{"formula": "ordered PbSn0.5Si0.5O3", "sg": "R-3", "xc": "PW91", "remark": "doubtful: it includes the strain energy of another functional's geometry", "energy of mixing from PbSnO3 and PbSiO3 in the R3c structure [meV/atom]": -18.70}
{"formula": "ordered Ga0.5Al0.5P", "sg": "R3m", "case": "tin incorporated on the phosphorus sublattice (next to 3 Al and 1 Ga), +4.5% biaxial strain in the (0001) plane (cubic {111}), 1 in 14 substituted", "xc": "PBE", "remark": "doubtful: it includes the strain energy of another functional's geometry", "substitution energy [eV]": 2.54}
{"formula": "α-Si3N4", "sg": "P31c", "case": "C substituting for N (site 4 of 4), 1 in 16", "xc": "PBE+D3", "remark": "doubtful: it includes the strain energy of another functional's geometry", "substitution energy [eV]": 3.77}
{"formula": "CSi3", "sg": "R3m", "case": "(11-20) surface plane, thickness t = 8.2 Å", "xc": "LDA", "work function [eV]": 4.76}
{"formula": "ordered Mo0.5W0.5S2", "case": "isolated sheet", "xc": "PBEsol", "lattice constant a [Å]": 3.144, "lattice constant b [Å]": 5.446, "height between the outermost atoms [Å]": 3.124}
{"formula": "silicon carbide", "sg": "R-3m", "case": "(11-20) surface plane, thickness t = 7.7 Å", "xc": "LDA", "work function [eV]": 5.07, "experiment": "SiC (4H, P63mc): work function 4.5 eV"}
{"formula": "Co2NiAl", "sg": "I4/mmm", "case": "(100) surface, 3.6 Å film", "xc": "PET-OMat-S (machine-learned potential)", "surface energy [J/m2]": 2.16}
{"formula": "GeNiPtSi", "sg": "Pmc21", "case": "(010) surface plane, thickness t = 17.9 Å", "xc": "r²SCAN", "surface energy [J/m2]": 1.95}
{"formula": "IrRu", "sg": "R-3m", "xc": "PBEsol", "density of states within about 0.4 eV of the Fermi level [states/eV per atom]": 0.918}
{"formula": "ordered In0.2Ga0.2Al0.6As", "sg": "Imm2", "case": "(100) surface plane, thickness t = 6.1 Å", "xc": "PBEsol", "remark": "doubtful", "work function [eV]": 5.01}
{"formula": "ordered Ta0.5Nb0.5WSe4", "sg": "Pmm2", "case": "neutral missing selenium atom (site 1 of 4), supercell size: 24 atoms, reference: pure elements", "xc": "LDA", "remark": "doubtful: it includes the strain energy of another functional's geometry", "formation energy [eV]": 2.64}
{"formula": "Hf8C5", "sg": "R-3m", "xc": "MACE-MPA-0 (machine-learned potential)", "volume [Å³/atom]": 15.2}
{"formula": "monoclinic GaAlO3", "sg": "C2/m", "case": "(100) surface, 17.7 Å film", "xc": "PBEsol", "surface energy [J/m2]": 0.56}
{"formula": "W2Mo3S3Se7", "sg": "Cm", "case": "sheet, 1 layer", "xc": "r2SCAN+D3(BJ)", "cleavage energy [J/m2]": 0.44}
{"formula": "Ag4O3S5Si2Zn2", "sg": "P1", "xc": "MACE-MPA-0+D3(BJ) (machine-learned potential)", "shear modulus (Hill average) [GPa]": 15.60, "Young's modulus (Hill average) [GPa]": 42.81, "highest zone-centre vibration of the computed cell [cm⁻¹]": 876.6, "energy of mixing from Ag2ZnSiO4 and Ag2ZnSiS4 in the Pc structure [meV/atom]": 18.98, "Poisson's ratio (Hill average)": 0.372, "longitudinal speed of sound in a polycrystal [km/s]": 3.949}
{"formula": "zinc-blende SiGe", "sg": "F-43m", "xc": "PBEsol", "formation energy [eV/atom]": 0.02}
{"formula": "defect chalcopyrite mercury gallium selenide", "case": "neutral missing gallium atom (site 2 of 2), supercell of 35 atoms", "xc": "r2SCAN+D3(BJ)", "net spin moment of the cell [μB]": 1, "largest spin moment on one atom [μB]": 0.138}
{"formula": "cubic aluminum phosphide", "xc": "RPBE+D3", "formation energy [eV/atom]": -0.65, "experiment": "formation enthalpy -166.6 kJ/mol (sphalerite)"}
{"formula": "AlInO3", "sg": "R3m", "case": "(11-20) surface plane, thickness t = 8.1 Å", "xc": "HSE06@PBE", "calculated band gap [eV]": 3.15}
{"formula": "B33 HfNi", "xc": "SevenNet-0 (machine-learned potential)", "formation energy [eV/atom]": -0.53, "experiment": "formation enthalpy -96.7 kJ/mol (by direct synthesis calorimetry)"}
{"formula": "cubic lithium antimonide", "case": "(110) surface plane, thickness t = 4.6 Å", "xc": "MACE-MPA-0 (machine-learned potential)", "surface energy [J/m2]": 0.51}
{"formula": "aluminum sulfide", "sg": "R-3c", "case": "neutral missing aluminum atom, supercell size: 30 atoms, chemical potential limit: S-rich", "xc": "PBEsol", "formation energy [eV]": 3.27}
{"formula": "ordered Sc0.5Al0.5B5N6", "sg": "Imm2", "xc": "PBE+D3(BJ)", "mean distance from Sc to its 3 nearest neighbours [Å]": 1.907}
{"formula": "MoReS4", "sg": "C2/m", "case": "isolated sheet, N = 2 layers", "xc": "LDA (VWN)", "density of states within about 0.2 eV of the Fermi level [states/eV per atom]": 0.499}